Computed values

compound, space group, method, remark, result, expt.
LaRh, Cmcm, r2SCAN, -, unit-cell edge length a 3.978 Å; lattice parameter b 11.490 Å; cell length c 4.151 Å, -
defect chalcopyrite Ga₂HgS₄, -, RPBE, -, unit-cell edge length a 5.753 Å; cell length c 10.557 Å, "a = 5.507, c = 10.23 Å (tetragonal)"
YGG (Ga₅Y₃O₁₂), -, PBE0, -, unit-cell edge length a 12.274 Å, a = 12.273 Å
PrScO3, Pnma, PBE, -, unit-cell edge length a 5.848 Å; lattice parameter b 8.112 Å; cell length c 5.644 Å, "a = 5.78, b = 8.024, c = 5.607 Å (orthorhombic perovskite, Pnma setting, powder X-ray diffraction, on the paper's own axes)"
Cs2Ag2TiS4, P42/mcm, HSE06, -, unit-cell edge length a 6.101 Å; cell length c 13.899 Å, "a = 6.024, c = 13.566 Å (153 K, X-ray diffraction)"
Fe2P-type Pt2Ge, P-62m, RPBE, -, unit-cell edge length a 6.849 Å; cell length c 3.580 Å, "a = 6.683, c = 3.527 Å (Fe2P type)"
paraelectric SbSI, -, RPBE, it relaxed far from the starting structure, unit-cell edge length a 11.596 Å; lattice parameter b 4.226 Å; cell length c 11.898 Å, "a = 8.533, b = 4.104, c = 10.142 Å (powder, 300 K, synchrotron XRD, on the paper's own axes)"
hetaerolite (Mn₂ZnO₄), -, r2SCAN+D3, -, unit-cell edge length a 5.688 Å; cell length c 9.223 Å, "a = 5.75, c = 9.17 Å (hetaerolite)"
SrO₂, "I4/mmm, #139", PBE+D3, -, unit-cell edge length a 3.540 Å; cell length c 6.707 Å, "a = 3.567, c = 6.616 Å (tetragonal CaC2 type)"
α-MoNa₂O₄, -, r2SCAN+D3, -, unit-cell edge length a 9.012 Å, a = 9.108 Å (298 K)
alpha-SnS, -, PBE, -, unit-cell edge length a 11.412 Å; lattice parameter b 4.016 Å; cell length c 4.475 Å, "a = 11.19, b = 3.98, c = 4.33 Å (295 K, synchrotron powder XRD, on the paper's own axes)"
rhombohedral Bi2Se3, R-3m, vdW-DF-cx, -, unit-cell edge length a 4.140 Å; cell length c 28.578 Å, a = 4.14 Å
rock-salt MgS, Fm-3m, rVV10, -, unit-cell edge length a 5.241 Å, a = 5.19 Å (cF8)
Nb₂CAs MAX phase, -, PBE0, -, unit-cell edge length a 3.317 Å; cell length c 11.836 Å, "a = 3.322, c = 11.911 Å (293 K, powder XRD)"
AgAlTe2, I-42d, PBE+D3, -, unit-cell edge length a 6.324 Å; cell length c 12.010 Å, "a = 6.309, c = 11.85 Å (chalcopyrite, 298 K)"
fluorapatite (Ca₅P₃O₁₂F), -, MS2, -, unit-cell edge length a 9.365 Å; cell length c 6.875 Å, "a = 9.367, c = 6.884 Å (fluorapatite, synthetic)"
CsSmCdSe3, Cmcm, r2SCAN-L, -, unit-cell edge length a 4.340 Å; lattice parameter b 16.017 Å; cell length c 11.301 Å, "a = 4.3, b = 15.779, c = 11.201 Å (153 K, diffraction, on the paper's own axes)"
rock-salt SrS, Fm-3m, B3LYP, -, unit-cell edge length a 6.106 Å, a = 6.02 Å (cubic)
FeOCl, "Pmmn, #59", rev-vdW-DF2, -, unit-cell edge length a 3.359 Å; lattice parameter b 3.658 Å; cell length c 7.860 Å, "a = 3.302, b = 3.78, c = 7.917 Å (diffraction, on the paper's own axes)"
o-Ni₄B₃, -, r2SCANh, -, unit-cell edge length a 11.809 Å; lattice parameter b 2.966 Å; cell length c 6.490 Å, "a = 11.954, b = 2.982, c = 6.568 Å (diffraction, on the paper's own axes)"
CeTl₂P₂S₇, "P2₁/c, #14", MS2, -, unit-cell edge length a 9.468 Å; lattice parameter b 6.770 Å; cell length c 20.741 Å; unit cell parameter beta 108.74 deg, -
Ir₃La, "R3̄m, #166", vdW-DF2, -, unit-cell edge length a 5.571 Å; cell length c 27.511 Å, "a = 5.32, c = 26.34 Å (rhombohedral PuNi3 type, hexagonal setting, diffraction)"
cubic Laves phase Al₂Ce, -, B3LYP, -, unit-cell edge length a 8.169 Å, a = 8.09 Å (powder)
corundum-type Nb₂Mg₄O₉, -, r2SCAN0, -, unit-cell edge length a 5.126 Å; cell length c 13.922 Å, "a = 5.161, c = 14.028 Å (diffraction)"